compound	symmetry	system	method	result	experiment
Zr3NbC	C2/m	(100) surface	r2SCAN meta-GGA	surface energy 1.90 J/m^2	-
hexagonal Y₂Re₃Ru	P6₃/mmc	-	linear response in PBEsol	λe-ph 0.88	-
monoclinic BiIn₃S₆	P2₁/m	-	r2SCAN+rVV10	ΔEf -0.67 eV/atom	-
BiSiTe3	P-31m	-	HSE06 hybrid DFT	theoretical direct band gap 1.26 eV; theoretical energy gap including spin-orbit interaction 0.35 eV	BiSiTe3 (R-3): band gap 0.25 eV (infrared absorption edge)